Calculated properties

| Crystal | Space group | System | Functional | Remark | Result | measured |
|---|---|---|---|---|---|---|
| Pd | Fm-3m | at 4 GPa | PBEsol+SOC | - | theoretical bandgap energy 0.0 eV | Pd (Fm-3m) at ambient pressure: band gap 0 eV (a metal, no gap) |
| fcc Ca | Fm-3m | +2% biaxial strain in the (111) plane, other dimensions held | PBE+D4 | doubtful | ħω_p,ab 4.235 eV | - |
| cubic SnNi2Zr | Fm-3m, no. 225 | - | DFT (LDA) | - | V/N 15 Å^3/atom | volume 15.38 Å³/atom (diffraction) |
| cubic NiMo3 | Pm-3m, no. 221 | - | DFT (LDA) | - | N(E) within ~0.2 eV of E_F 0.801 states/eV per atom; average Fermi velocity 5.440 10⁵ m/s | - |